First-principles data

r²SCAN+rVV10 predicts that Ba$_{2}$BiNbO$_{6}$ (Amm2, no. 38) (remark: doubtful) has a mean electron mass of 3.07 m_e. LDA gives RuFe$_{2}$Pt (P4/mmm, no. 123) (remark: doubtful: it includes the strain energy of another functional's geometry) an energy of formation of 0.01 eV/atom. PBEsol gives rhombohedral BiAlO$_{3}$ (+2% biaxial strain in the (0001) plane, other dimensions held) a calculated band gap of 2.78 eV. rigid-ion Morse (force field) predicts that GeSi3O8 (P312) (P312 order with 38% unlike pairs) has an energy relative to the P3 order of -0.863 meV/atom. WC gives MgZnTi$_{2}$O$_{6}$ (R3, no. 146) (+1% biaxial strain in the (0001) plane, other dimensions held) (remark: doubtful) a hole mass (harmonic mean over directions) of 2.093 m_e. PBEsol predicts that InB$_{2}$P$_{3}$ (Imm2, no. 44) has a density of states within about 0.2 eV of the Fermi level of 0.060 states/eV per atom. WC gives manganite (HMnO$_{2}$) (at 8 GPa) a net moment of 0.00 μB/atom. In the lab, MnTe (hexagonal, P63/mmc) at ambient pressure shows a density of 6.2 g/cm³. In the lab, MnTe (α, zinc blende, F-43m) at ambient pressure shows a = 6.338 Å (298 K). PBE predicts that MnTe (F-43m, no. 216) (at 3 GPa) has a lattice constant a of 6.209 Å, a density of 5.066 g/cm³, a mean distance to the nearest neighbour of 2.688 Å and a mean distance from the Mn site to its 4 nearest neighbours of 2.688 Å. SevenNet-0 (machine-learned potential) gives In$_{2}$SiS (R3m, no. 160) (remark: without LO-TO splitting) a top optical phonon of 294 cm-1. PBEsol gives PdNi$_{3}$Ge$_{4}$ (Pm, no. 6) (-2.25% uniaxial strain along [001]) a longest distance from Pd to its first shell of neighbours of 2.834 Å and a mean transverse strain of 0.765 %. PW91 gives BaHfO$_{2}$S (P4/mmm, no. 123) a mean electron mass of 0.40 m_e. PBE+D3(BJ) gives In$_{2}$TeSe (R3m, no. 160) a volume of 32.1 Å³/atom. SevenNet-l3i5 (machine-learned potential) predicts that Ta$_{2}$Nb$_{3}$N$_{5}$ (P-6m2, no. 187) has an elastic constant C44 of 179.7 GPa. r2SCAN gives V$_{2}$TaTiC$_{4}$ (P2/c, no. 13) (-1.5% biaxial strain in the (100) plane) a volume of 9.6 Å³/atom. PET-MAD-S 1.6 (machine-learned potential) predicts that TaNb2C3 (R32) (+3% uniaxial strain along [0001]) has a volume of 11.8 Å³/atom. PBE predicts that HfTi$_{3}$Si$_{4}$ (Pm, no. 6) (+0.75% biaxial strain in the (001) plane) has a lattice constant a of 5.117 Å, a lattice constant b of 3.708 Å, a lattice constant c of 6.599 Å, a density of 5.761 g/cm³, a mean distance to the nearest neighbour of 2.523 Å and a shortest distance from Ti to its first shell of neighbours of 2.576 Å. r2SCAN predicts that GaAlNAs (P3m1, no. 156) (-1% biaxial strain in the (0001) plane) has a strain normal to the (0001) plane of 0.481 %. LDA+U predicts that Co$_{3}$TeO$_{6}$ (R3, no. 146) (remark: not the ground state) has a net moment of 0.90 μB/atom. PBE gives MoNbTe$_{4}$ (P-6m2, no. 187) a density of states within about 0.2 eV of the Fermi level of 0.560 states/eV per atom. SevenNet-l3i5 (machine-learned potential) predicts that orthorhombic PtGe (+4.5% shear strain between [001] and [010]) has an energy relative to the unstrained cell of 2.641 meV/atom and a shear stress of 1.098 GPa. TPSS gives Zr$_{3}$TiSi$_{4}$ (Pm, no. 6) (-3% uniaxial strain along [010]) a density of states within about 0.2 eV of the Fermi level of 0.304 states/eV per atom. PET-OMat-S (machine-learned potential) gives MgZn3Se2Te2 (P3m1) a volume of 27.6 Å³/atom. PBE predicts that AuTe2Cl (Cmcm) (at 2 gigapascals) has a longest distance from Te to its first shell of neighbours of 2.804 Å and a change in volume of -5.974 %. r2SCAN predicts that a two-dimensional structure of SnSb$_{2}$Te$_{4}$ has an electron affinity of 4.12 eV. PBEsol gives HfTi$_{4}$N$_{5}$ (I4/m, no. 87) (-1.5% biaxial strain in the (100) plane) a density of states within about 0.2 eV of the Fermi level of 0.426 states/eV per atom, an energy relative to the unstrained cell of 9.894 meV/atom and a mean in-plane stress, positive in tension of -10.35 GPa. PET-OMat-S (machine-learned potential) predicts that MoWO$_{6}$ (P4/mmm, no. 123) (+1.5% biaxial strain in the (001) plane) has a volume of 14.5 Å³/atom. PET-OMat-S (machine-learned potential) gives GeSi$_{2}$ (Cm, no. 8) (+1.6% uniaxial strain along [010]) an energy relative to the unstrained cell of 2.148 meV/atom and a uniaxial stress, positive in tension of 1.843 GPa. MACE-MPA-0 (machine-learned potential) predicts that Au3Fe (C2/m) has a bulk modulus of 131 GPa. In experiments on MoSi2 (I4/mmm), the formation enthalpy is -31.48 kcal/mol (298 K). r2SCAN gives β-MoSi$_{2}$ (P6$_{2}$22, no. 180) an energy of formation of -0.44 eV/atom. PBE predicts that Ge2In2O5 (P-3m1) (remark: doubtful: the gap is so narrow that the bands may be inverted) has a hole mass (harmonic mean over directions) of 1.187 m_e. vdW-DF gives TiVC$_{2}$ (R-3m, no. 166) (+1% biaxial strain in the (11-20) plane) a density of states within about 0.2 eV of the Fermi level of 0.439 states/eV per atom and a mean Fermi velocity of 3.912 10⁵ m/s. When Nb3Sn (Pm-3n) at ambient pressure is measured, the volume is 18.42 Å³/atom (diffraction). PET-MAD-S 1.6 (machine-learned potential) gives A15 Nb$_{3}$Sn (Pm-3n, no. 223) (at 9 GPa) a volume of 17.7 Å³/atom.